Calculated properties

DFT-r2SCAN predicts that hexagonal Y2TeS (space group P6_3/mmc, hexagonal) has a unit-cell parameter a of 4.055 Å, a cell length c of 13.99 Å, a crystallographic density D_x of 5.625 g/cm3, an average nearest-neighbour interatomic distance of 2.839 Å and a min. NN distance for Y of 2.746 Å. DFT-PBEsol gives Ba2VO4 (space group I4/mmm) a unit-cell parameter a of 3.904 Å, a cell length c of 13.23 Å, a crystallographic density D_x of 6.417 g/cm3 and an average nearest-neighbour interatomic distance of 2.175 Å. DFT-r2SCAN gives cubic Pt7Al (space group Fm-3m, cubic) (under uniaxial strain of +1% in the [111] direction) a unit-cell parameter a of 7.847 Å, a crystallographic density D_x of 19.15 g/cm3, an average nearest-neighbour interatomic distance of 2.762 Å, a shortest center-to-vertex distance in the Pt coordination polyhedron of 2.762 Å, a first-shell Pt bond distance (max.) of 2.787 Å and an average lateral strain of -0.348 %. DFT-PBEsol gives orthorhombic Eu2Co3RuSi4 (space group C222, orthorhombic) a unit-cell parameter a of 5.572 Å, a lattice constant b of 9.870 Å, a cell length c of 5.574 Å, a crystallographic density D_x of 7.520 g/cm3, an average nearest-neighbour interatomic distance of 2.421 Å and a shortest center-to-vertex distance in the Ru coordination polyhedron of 2.325 Å. DFT-r2SCAN gives Zr3Ni4Ge4 (space group Immm) (-2.4% biaxial strain in the (001) plane) a unit-cell parameter a of 3.824 Å, a lattice constant b of 6.344 Å, a cell length c of 13.15 Å, a crystallographic density D_x of 8.319 g/cm3, an average nearest-neighbour interatomic distance of 2.463 Å and a shortest center-to-vertex distance in the Ge coordination polyhedron of 2.350 Å. DFT-r2SCAN predicts that hexagonal LuNiPb (space group P6_3mc, hexagonal) (at 2 gigapascals) has a unit-cell parameter a of 4.463 Å, a cell length c of 6.990 Å, a crystallographic density D_x of 12.14 g/cm3, an average nearest-neighbour interatomic distance of 2.719 Å, a shortest center-to-vertex distance in the Pb coordination polyhedron of 2.648 Å and a first-shell Pb bond distance (max.) of 3.175 Å. DFT-PBEsol predicts that rhombohedral K2InBiI6 (space group R3, rhombohedral) has a unit-cell parameter a of 8.478 Å, a cell length c of 21.77 Å, a crystallographic density D_x of 4.277 g/cm3 and an average nearest-neighbour interatomic distance of 3.186 Å. In experiments on MnFeCoGa (F-43m), a = 5.811 Å (300 K, powder X-ray diffraction). DFT-r2SCAN gives quaternary Heusler MnFeCoGa a unit-cell parameter a of 5.775 Å, a crystallographic density D_x of 8.255 g/cm3, an average nearest-neighbour interatomic distance of 2.501 Å, a shortest center-to-vertex distance in the Mn coordination polyhedron of 2.501 Å and a first-shell Mn bond distance (max.) of 2.501 Å. Experiment gives ScPb2TaO6 (Fm-3m) a = 8.136 Å (powder X-ray diffraction). DFT-HSE06 predicts that cubic double perovskite ScPb2TaO6 has a unit-cell parameter a of 8.130 Å, a crystallographic density D_x of 9.100 g/cm3, an average nearest-neighbour interatomic distance of 2.169 Å, a shortest center-to-vertex distance in the Ta coordination polyhedron of 1.979 Å and a first-shell Ta bond distance (max.) of 1.979 Å. DFT-PBEsol gives tetragonal FePd2Mn5 (space group I4/mmm, tetragonal) (at 1.5 gigapascals) (remark: doubtful) a unit-cell parameter a of 3.632 Å, a cell length c of 14.24 Å, a crystallographic density D_x of 9.610 g/cm3, an average nearest-neighbour interatomic distance of 2.469 Å and a mean distance between the manganese site and the 12 closest atoms of 2.538 Å. DFT-r2SCAN gives monoclinic Y2NiZn (space group P2_1/m, monoclinic) (under uniaxial strain of +1.6% in the [001] direction) a unit-cell parameter a of 5.792 Å, a lattice constant b of 4.376 Å, a cell length c of 7.423 Å, a crystallographic density D_x of 5.786 g/cm3, an average nearest-neighbour interatomic distance of 2.754 Å and a shortest center-to-vertex distance in the Y coordination polyhedron of 2.783 Å. DFT-r2SCAN gives Ni7Sn (space group P-6m2) (-3.6% biaxial strain in the (0001) plane) a unit-cell parameter a of 4.910 Å, a cell length c of 4.259 Å, a crystallographic density D_x of 9.891 g/cm3, an average nearest-neighbour interatomic distance of 2.413 Å, a shortest center-to-vertex distance in the Sn coordination polyhedron of 2.455 Å and a first-shell Sn bond distance (max.) of 2.590 Å. DFT-r2SCAN gives tetragonal NbRu2Ni (space group P4/mmm, tetragonal) a unit-cell parameter a of 3.838 Å, a cell length c of 3.723 Å, a crystallographic density D_x of 10.71 g/cm3 and an average nearest-neighbour interatomic distance of 2.674 Å. In experiments on Ta3N5 (Cmcm), a = 3.893, b = 10.264, c = 10.264 Å (diffraction, on the paper's own axes). In experiments on unstrained Ta3N5 (Cmcm), the density is 9.85 g/cm³. DFT-r2SCAN gives Ta3N5 (space group Cmcm) (+3% uniaxial strain along [001]) a unit-cell parameter a of 3.838 Å, a lattice constant b of 10.24 Å, a cell length c of 10.62 Å, a crystallographic density D_x of 9.755 g/cm3, an average nearest-neighbour interatomic distance of 1.995 Å and a shortest center-to-vertex distance in the N coordination polyhedron of 1.952 Å. DFT-HSE06 gives hexagonal CaPdO3 (space group P6_3mc, hexagonal) a unit-cell parameter a of 5.465 Å, a cell length c of 5.287 Å, a crystallographic density D_x of 4.723 g/cm3 and an average nearest-neighbour interatomic distance of 2.030 Å. In the lab, BeSe (sphalerite, F-43m) at ambient pressure shows a density of 4.315 g/cm³. DFT-HSE06 gives B8 BeSe (at 2 gigapascals) a unit-cell parameter a of 3.472 Å, a cell length c of 5.483 Å, a crystallographic density D_x of 5.105 g/cm3, an average nearest-neighbour interatomic distance of 2.428 Å, a shortest center-to-vertex distance in the Se coordination polyhedron of 2.428 Å and a first-shell Se bond distance (max.) of 2.428 Å. DFT-PBEsol gives tetragonal Ba2CuOsO6 (space group I4/m, tetragonal) a unit-cell parameter a of 5.585 Å, a cell length c of 8.483 Å, a crystallographic density D_x of 7.837 g/cm3, an average nearest-neighbour interatomic distance of 2.102 Å, a shortest center-to-vertex distance in the O coordination polyhedron of 1.910 Å and a first-shell O bond distance (max.) of 2.046 Å. r²SCAN+D3(BJ) predicts that orthorhombic CTe2 (space group Pbcn, orthorhombic) (at 1 gigapascals) has a unit-cell parameter a of 6.317 Å, a lattice constant b of 8.036 Å, a cell length c of 7.412 Å, a crystallographic density D_x of 4.717 g/cm3, an average nearest-neighbour interatomic distance of 1.903 Å and a shortest center-to-vertex distance in the C coordination polyhedron of 1.903 Å. DFT-r2SCAN predicts that orthorhombic NbPd2 (space group Immm, orthorhombic) (under biaxial strain of -1.2% in the (001) plane) has a unit-cell parameter a of 2.798 Å, a lattice constant b of 3.877 Å, a cell length c of 8.498 Å, a crystallographic density D_x of 11.02 g/cm3, an average nearest-neighbour interatomic distance of 2.775 Å and a shortest center-to-vertex distance in the Nb coordination polyhedron of 2.775 Å. DFT-r2SCAN gives Y3Ni2Ag3 (space group P-62m) (+2% biaxial strain in the (0001) plane) a unit-cell parameter a of 7.328 Å, a cell length c of 3.552 Å, a crystallographic density D_x of 7.114 g/cm3, an average nearest-neighbour interatomic distance of 2.851 Å, a shortest center-to-vertex distance in the Ni coordination polyhedron of 2.828 Å and a first-shell Ni bond distance (max.) of 2.891 Å. DFT-r2SCAN predicts that hexagonal CaLa2HfO6 (space group P-6m2, hexagonal) has a unit-cell parameter a of 3.849 Å, a cell length c of 12.55 Å, a crystallographic density D_x of 6.112 g/cm3 and an average nearest-neighbour interatomic distance of 2.175 Å. In the lab, CaPdSn2 (Cmcm) shows a = 4.427, b = 11.138, c = 7.456 Å (X-ray diffraction, on the paper's own axes). DFT-r2SCAN predicts that orthorhombic CaPdSn2 (space group Cmcm, orthorhombic) has a unit-cell parameter a of 4.447 Å, a lattice constant b of 11.20 Å, a cell length c of 7.487 Å, a crystallographic density D_x of 6.842 g/cm3, an average nearest-neighbour interatomic distance of 2.853 Å and a shortest center-to-vertex distance in the Ca coordination polyhedron of 3.057 Å. Experimentally, NbC (Fm-3m) has a = 4.47 Å (face centered cubic) and a density of 7.78 g/cm³ (theoretical density). DFT-r2SCAN gives rock-salt NbC (space group Fm-3m) a unit-cell parameter a of 4.482 Å, a crystallographic density D_x of 7.741 g/cm3, an average nearest-neighbour interatomic distance of 2.241 Å, a shortest center-to-vertex distance in the Nb coordination polyhedron of 2.241 Å and a first-shell Nb bond distance (max.) of 2.241 Å. r²SCAN+D3(BJ) gives trigonal Zr2TiVS8 (space group P-3m1, trigonal) (at 1 gigapascals) a unit-cell parameter a of 3.507 Å, a cell length c of 22.45 Å, a crystallographic density D_x of 3.734 g/cm3, an average nearest-neighbour interatomic distance of 2.476 Å, a shortest center-to-vertex distance in the S coordination polyhedron of 2.411 Å and a first-shell S bond distance (max.) of 2.527 Å.